DFT results

Task: estimate the rev-vdW-DF2 result for As2S3 in P-1 (+2% biaxial strain in the (001) plane).
Answer: atomic volume 25.0 Å3/atom
As measured, unstrained As2S3 (P-1) has a volume of 24.42 Å³/atom (diffraction).

Task: estimate the DFT-r2SCAN result for Sc₃CoAg₂ in Cmmm, #65.
Answer: atomic volume 18.2 Å3/atom

Q: What does DFT-PBEsol give for tetragonal strontium nickel tungstate?
A: The atomic volume is 12.0 Å3/atom.
When it is measured, the volume is 12.22 Å³/atom (diffraction).

Task: estimate the rev-vdW-DF2 result for Hf2NbSe3Te3 in P3m1 (+1% biaxial strain in the (0001) plane).
Answer: atomic volume 26.4 Å3/atom